ordered W$_{0.5}$Mo$_{0.5}$N (Pmm2, #25) | LDA | volume: 9.9 Å³ per atom
In$_3$SbP$_2$ (I$\bar{4}$m2, #119), -1.5% biaxial strain in the (110) plane | LDA+SOC | E$_{strained}$ − E$_{unstrained}$: 3.100 meV/atom | mean in-plane stress σ$_∥$ (positive = tensile): -1.222 GPa
HfMoN$_2$ (P3m1, #156), -2.4% biaxial strain in the (0001) plane | LDA | calculated E$_g$: 0.00 eV
cobalt aluminide (R$\bar{3}$m, #166), -1.5% uniaxial strain along [11-20] | PBE | DOS near E$_F$ (about ±0.2 eV): 0.877 states/eV per atom | average Fermi velocity: 3.500 10⁵ m/s | spin polarization P close to the Fermi level: -29.34 % | highest spin moment of any atom: 0.676 μ_B
GeBiGaTe4 (R3m), +2% biaxial strain in the (0001) plane, other dimensions held | rev-vdW-DF2 | E$_{strained}$ − E$_{unstrained}$: 6.111 meV/atom | mean in-plane stress σ$_∥$ (positive = tensile): 1.660 GPa
hexagonal lanthanum oxide (P$\bar{3}$m1, #164) | CHGNet 0.3.0 (machine-learned potential) (remark: without LO-TO splitting) | highest-frequency Γ mode without LO–TO splitting: 411 cm^-1; vs observed: highest zone-centre phonon 408 cm⁻¹ (single crystal, Raman spectroscopy)
IrPt3Si4 (Pm) | PBEsol | formation energy: -0.77 eV/atom
ordered Cd$_{0.5}$Hg$_{0.5}$Te (P$\bar{4}$m2, #115), -1% uniaxial strain along [100] | revPBE (remark: doubtful: so small a gap may close between the k-points) | calculated E$_g$: 0.02 eV
ZnSnSi2O7 (C2) | r2SCAN | formation energy: -2.43 eV/atom
YScInN$_3$ (Imm2, #44) | LDA | electron effective mass m*: 0.39 m₀
Ni$_3$CuAl$_4$ (R$\bar{3}$m, #166), +2% biaxial strain in the (0001) plane, other dimensions held | PBEsol | average nearest-neighbor distance: 2.475 angstrom | shortest Cu nearest-neighbour distance: 2.539 angstrom | maximum distance from Cu to its first-shell neighbors: 2.554 angstrom
In2GaAlAs4 (P-42m), on the lattice of In2GaAlSb4 | B3LYP (remark: doubtful: the run may have ended in a false, metastable or unconverged electronic or spin state) | calculated E$_g$: 0.64 eV